Simulation summary

NiFe5Pt2 in Cmmm, orthorhombic was studied in MACE-MPA-0 (machine-learned potential) (remark: without LO-TO splitting), where its ω_max(Γ) equals 217 1/cm. Within PBE+D3(BJ), ReSSe in P-6m2, hexagonal is found to have a unit-cell parameter a of 3.151 Å, a cell length c of 12.37 Å, a density of 9.281 g/cm3 and a mean NN distance of 2.466 Å. švenekite (CaH4As2O8) was studied in SevenNet-0 (machine-learned potential), where its E_form equals -1.49 eV per atom. Experiment gives FeO (Fm-3m) an ordered moment of 4.03 μB (for Fe, for the composition Fe₀.₉₉O, at 8 K, by neutron diffraction, on a powder). NiAs-type FeO (+4.5% uniaxial strain along [11-20], other dimensions held) was studied in DFT-LDA, where its electronic DOS in a window of about ±0.2 eV centered on the Fermi energy equals 0.912 states/eV per atom, its average v_F equals 1.791 10⁵ m/s and its maximum site-projected spin moment equals 3.252 Bohr magnetons.